Compound, Space group, Case, Theory, Remark, Result, measured
NiLaTeO₆, C2, -, r2SCAN, the magnetic order is undecided, net spin moment 0.11 μB/atom, -
SrRh₄As₂ (strontium rhodium arsenide), P4₂/mnm, (201) surface plane, r2SCAN, -, γ_surf 1.38 J/m², -
ordered AgIn₀.₅Ga₀.₅Se₂, I-4, -, r2SCAN, -, ρ 5.62 g/cm3; energy relative to the most stable decomposition products 1 meV atom⁻¹; E_coh 3.17 eV atom⁻¹, -
Mn2Ti3O8, P4332, (110) surface, r2SCAN, -, IP 6.11 eV, -
NiHg7As8P8, P1, -, r2SCAN+rVV10, -, E_f 0.10 eV atom⁻¹, -
CaGa4O7, C2/c, -, HSE06, -, E_f -2.19 eV atom⁻¹, -
MnFe2Sn3, Cmmm, pair: Fe Mn, a learned potential, -, "minimum MLIP antisite pair formation energy (cells relaxed with the MLIP, not with DFT) 0.09 eV; MLIP energy of the most stable alternative ordering relative to the crystal (smallest cells, or any cell if clearly below the crystal, relaxed with the MLIP but not DFT) -1 meV atom⁻¹", -
Li3LuBr6, C2, -, r2SCAN, -, net spin moment 0.00 μB/atom, -
MoCoB, Pnma, compare: mixture, PBEsol, -, PBEsol equilibrium volume 9.96 Å^3/atom; E_f (PBEsol) -0.513 eV atom⁻¹, volume = 10.26 Å³/atom (diffraction)
Te₇O₆F₃₀, R-3, -, HSE06, -, theoretical VBM–CBM gap 4.77 eV, -
CeRuAsN, P4/nmm, -, r2SCAN+rVV10, -, bulk modulus B0 109 GPa, -
monoclinic vanadium sesquioxide, -, Vac_{O} (q = 0) defect, r2SCAN, -, vacancy-induced change in total magnetic moment 0.39 Bohr magnetons, -
SrZrTe₃ (strontium zirconium telluride), Pnma, (102) surface plane, r2SCAN+rVV10, -, γ_surf 0.48 J/m², -
EuAuIn2, Cmcm, element: In, "r2SCAN, with a core hole", -, mean EB(In 3d5/2) with the core hole included 443.79 eV; maximum In 3d5/2 BE difference between sites 0.00 eV, -
Ba3TaAs3O, Pnma, -, r2SCAN+rVV10, -, shear modulus G 17 GPa; Young's modulus E 45 GPa, -
AuCd-type PtMo, -, -, r2SCAN+rVV10, -, theoretical VBM–CBM gap 0.00 eV, -